Simulation summary

Calculations on monoclinic Rb7Bi4Hf3TaO18 in Pm with r²SCAN yield a bulk modulus of 47 GPa. Calculations on cubic OsBe5 in F-43m with r²SCAN yield a bulk modulus of 183 GPa. Calculations on Mg2RhCu3 in R-3m with r²SCAN yield a bulk modulus of 120 GPa. Calculations on monoclinic ordered PtIn0.5Ga0.5 in P21/m with r²SCAN yield a bulk modulus of 134 GPa. With r²SCAN, we obtain for cubic Ca2GeO4 in Fd-3m a bulk modulus of 139 GPa. With r²SCAN, we obtain for Ce7BiO16 in Fm-3m a bulk modulus of 184 GPa. Calculations on orthorhombic Sr3TaAs3O in Pnma with r²SCAN+rVV10 yield a bulk modulus of 50 GPa. Calculations on triclinic BaHf6Ta2Sb4S24 in P-1 with r²SCAN yield a bulk modulus of 23 GPa. Calculations on trigonal Al38VN39 in P31m with r²SCAN yield a bulk modulus of 209 GPa. Calculations on tetragonal ZrW4Zn in P4/nmm with r²SCAN yield a bulk modulus of 194 GPa. Calculations on cubic SnS in P213 with r²SCAN+rVV10 yield a bulk modulus of 27 GPa. In experiments on SnS (Pnma), the bulk modulus is 36.6 GPa (synchrotron powder XRD under pressure). Calculations on rhombohedral BiRu3O9 in R-3 with r²SCAN+rVV10 yield a bulk modulus of 85 GPa. Calculations on triclinic Na7Cu3HgP4 in P1 with r²SCAN yield a bulk modulus of 31 GPa. Calculations on MgZn2Ge6As8 in P4332 with r²SCAN yield a bulk modulus of 50 GPa. With r²SCAN, we obtain for Mg2Si in Fm-3m a bulk modulus of 58 GPa. As measured, it has a bulk modulus of 57 GPa. With r²SCAN, we obtain for ZrNbSi2SbSe in P4/nmm a bulk modulus of 121 GPa. With r²SCAN, we obtain for orthorhombic Hf2N2Te in Immm a bulk modulus of 123 GPa. Calculations on BiCo3C9O9 in P63mc with r²SCAN+rVV10 yield a bulk modulus of 9 GPa. With r²SCAN, we obtain for rhombohedral Sc6SeO12 in R-3 a bulk modulus of 184 GPa. With r²SCAN+D4, we obtain for Cd(NH3)2F2 in C2/m a bulk modulus of 48 GPa. With r²SCAN, we obtain for Sc2Hf5NbN8 in P-3m1 a bulk modulus of 265 GPa. Calculations on cubic Ni5Cu2Zn6 in I-43m with r²SCAN yield a bulk modulus of 151 GPa. Calculations on hexagonal NaY2Se3 in P63/mmc with r²SCAN yield a bulk modulus of 51 GPa. Calculations on monoclinic ordered Rb0.25Li0.75O in C2/m with r²SCAN yield a bulk modulus of 28 GPa. With r²SCAN+rVV10, we obtain for hexagonal Ga5O6N in P63mc a bulk modulus of 163 GPa. Calculations on La2NiCu2 in Cmcm with r²SCAN yield a bulk modulus of 62 GPa. With r²SCAN+U, we obtain for monoclinic CuO a bulk modulus of 112 GPa. With r²SCAN, we obtain for cubic ScMgNi4 in F-43m a bulk modulus of 150 GPa. With r²SCAN, we obtain for cubic Y6ThSe8 in Fm-3m a bulk modulus of 72 GPa. Calculations on Hf2SiC in P63/mmc with r²SCAN yield a bulk modulus of 172 GPa. With GGA-PBEsol, we obtain for tetragonal YNi3P3 in I4/mmm a bulk modulus of 147 GPa. With r²SCAN+rVV10, we obtain for rhombohedral ordered Hg0.5Cd0.5Se0.5S0.5 in R3m a bulk modulus of 58 GPa.